The 193Ir Mössbauer resonance in Na$_2$LiIrO$_4$ in No. 10 was studied in r²SCAN, where its isomer shift against Ir metal (Ir) equals 0.05 mm/s.
Within r²SCAN, LaRhGa$_4$ in No. 51 is found to have an absorption of a small sphere in water (400 to 700 nm) of 12 μm²/μm³ and an absorption of a small sphere in water (700 to 1350 nm) of 2.8 μm²/μm³.
Within r2SCAN+U, cubic perovskite caesium manganese fluoride is found to have a largest spin moment within a sphere of 4.31 μB. Experiment gives it an ordered moment of 4.77 μB (for Mn, 10 K, neutron powder diffraction).
Within r²SCAN, tetragonal CeAg2UO2Te2 in P4mm is found to have a calculated band gap of 0.06 eV.
Within r2SCAN+U, CaFe4O6 in Cmcm is found to have a largest spin moment within a sphere of 3.87 μB and a best other order less best altermagnet of -33 meV per magnetic atom.
Zr$_2$TiSe$_4$ in No. 12 was studied in r²SCAN, where its largest spin moment within a sphere equals 0.97 μB.
Within r²SCAN, ordered HfTa$_{0.5}$Nb$_{2.5}$ in No. 139 is found to have a mean Bader charge (Hf) of 0.65 e, a mean Bader charge (Ta) of -0.24 e and a mean Bader charge (Nb) of -0.21 e.
Within r²SCAN, Pd$_6$AlSn$_2$ in No. 189 is found to have an absorption of a small sphere in water (400 to 700 nm) of 18 μm²/μm³ and an absorption of a small sphere in water (700 to 1350 nm) of 8.5 μm²/μm³.
RbGe$_3$NbO$_9$ in No. 188 was studied in r²SCAN, where its shear modulus equals 37.9 GPa, its Young's modulus equals 96.3 GPa, its Poisson ratio equals 0.27, its density equals 4.05 g/cm³, its hydrostatic bulk modulus equals 67.5 GPa and its universal anisotropy index equals 0.28.
NaCeO(AsO$_4$) in No. 15 was studied in r²SCAN, where its volume equals 15.3 Å³/atom.
Within r2SCAN+U, Na$_2$PbNpI$_8$ in No. 10 is found to have a largest spin moment within a sphere of 3.20 μB.
MnNi12Zn3 in P4/mmm was studied in r²SCAN, where its resistivity times mean free path along worst axis equals 13.0 ×10⁻¹⁶ Ω m² and its spin polarisation of current equals 31 %.